## bcc Ta, at 1.5 GPa
MACE-MPA-0 (machine-learned potential) results
V/N: 18.1 A^3/atom
expt.: Ta (Im-3m) at ambient pressure: volume = 18.06 Å³/atom (diffraction)

## Au, biaxial ε_∥ = +3%, (110) plane
BLYP results
V/N: 20.3 A^3/atom
expt.: unstrained Au (Fm-3m): volume = 16.96 Å³/atom (diffraction)

## GaBPSb (space group P3m1), -3% uniaxial strain along [0001]
DFT (PBE) results
V/N: 19.3 A^3/atom

## AlNi (space group R-3m)
DFT-LDA results
V/N: 11.8 A^3/atom
expt.: AlNi (Pm-3m): volume = 11.96 Å³/atom (diffraction)

## Al, at 3 GPa
DFT (PBE) results
V/N: 15.9 A^3/atom
expt.: Al (Fm-3m) at ambient pressure: volume = 16.41 Å³/atom (diffraction)

## rhombohedral Sc2InYN4 (space group R-3m)
DFT (PBE) results
V/N: 12.8 A^3/atom

## sphalerite (ZnS), biaxial ε_∥ = -0.8%, (001) plane
Stillinger-Weber (force field) results
V/N: 19.6 A^3/atom
expt.: unstrained ZnS (F-43m): volume = 19.09 Å³/atom (diffraction)

## AlSb
DFT-LDA results
V/N: 28.4 A^3/atom
expt.: volume = 28.86 Å³/atom (diffraction)

## tetragonal B2NAs (space group P-4m2), biaxial ε_∥ = +1%, (100) plane
revTPSS results
V/N: 9.7 A^3/atom

## 3C-SiC (space group F-43m), at 20 GPa
DFT (PBE) results
V/N: 9.7 A^3/atom
expt.: SiC (F-43m) at ambient pressure: volume = 10.35 Å³/atom (diffraction)

## hexagonal diamond Si (space group P63/mmc), +0.8% uniaxial strain along [11-20]
DFT (PBEsol) results
V/N: 20.1 A^3/atom
expt.: unstrained Si (Fd-3m): volume = 20.02 Å³/atom (298 K, diffraction)

## rock-salt YAs (space group Fm-3m)
r2SCAN meta-GGA results
V/N: 24.7 A^3/atom
expt.: volume = 24.21 Å³/atom (diffraction)

## hexagonal TaW2CN2 (space group P-6m2)
PET-MAD-S 1.6 (machine-learned potential) results
V/N: 10.5 A^3/atom

## cubic Mg4Ni3AgSb4 (space group P-43m)
DFT-LDA results
V/N: 18.4 A^3/atom

## trigonal RuAgPt2 (space group P3m1)
vdW-DF2 results
V/N: 17.4 A^3/atom

## ZnSe, biaxial ε_∥ = +2.25%, (001) plane
Stillinger-Weber (force field) results
V/N: 23.3 A^3/atom
expt.: unstrained ZnSe (F-43m): volume = 22.55 Å³/atom (diffraction)

## trigonal AuCuIn2 (space group P-3m1)
DFT (PBE) results
V/N: 21.2 A^3/atom

## NiAs-type NiTe
RPBE results
V/N: 18.9 A^3/atom
expt.: volume = 18.15 Å³/atom (diffraction)

## rock salt NbC, at 6 GPa
MEAM (force field) results
V/N: 11.7 A^3/atom
expt.: NbC (Fm-3m) at ambient pressure: volume = 11.16 Å³/atom (diffraction)

## Mo3Ag (space group P4/mmm)
PET-OMAD-S (machine-learned potential) results
V/N: 15.6 A^3/atom

## rock salt LiCl
DFT (PBE) results
V/N: 17.0 A^3/atom
expt.: volume = 17.00 Å³/atom (diffraction)

## hexagonal SiSn (space group P6_3mc), biaxial ε_∥ = +0.75%, (0001) plane
r2SCAN meta-GGA results
V/N: 27.5 A^3/atom

## GaP, at 8 GPa
DFT-LDA results
V/N: 18.7 A^3/atom
expt.: GaP (F-43m) at ambient pressure: volume = 20.24 Å³/atom (diffraction)

## niningerite (MgS), at 5 GPa
PET-OMAD-S (machine-learned potential) results
V/N: 16.4 A^3/atom
expt.: MgS (Fm-3m) at ambient pressure: volume = 17.61 Å³/atom (diffraction)

## trigonal TaWSi (space group P3m1)
PET-MAD-S 1.6 (machine-learned potential) results
V/N: 16.4 A^3/atom

## tetragonal Zn2SeTe (space group P-4m2), at 6 GPa
DFT (PBEsol) results
V/N: 23.0 A^3/atom

## cubic AlWMoNi (space group F-43m)
EAM (force field) results
V/N: 15.4 A^3/atom

## c-BN, +3.6% strain applied along the [001] axis
DFT (PBE) results
V/N: 6.1 A^3/atom
expt.: unstrained BN (F-43m): volume = 5.91 Å³/atom (diffraction)

## trigonal MgZnSe2 (space group P3m1)
DFT (PBE) results
V/N: 25.3 A^3/atom

## Zr2CN (space group R3m)
DFT (PBEsol) results
remark: doubtful
V/N: 15.4 A^3/atom

## fcc Ir (space group Fm-3m)
PET-MAD-S 1.6 (machine-learned potential) results
V/N: 14.3 A^3/atom
expt.: volume = 14.15 Å³/atom (diffraction)

## ZnO
PET-OMAD-S (machine-learned potential) results
V/N: 11.8 A^3/atom
expt.: volume = 11.90 Å³/atom (298 K, diffraction)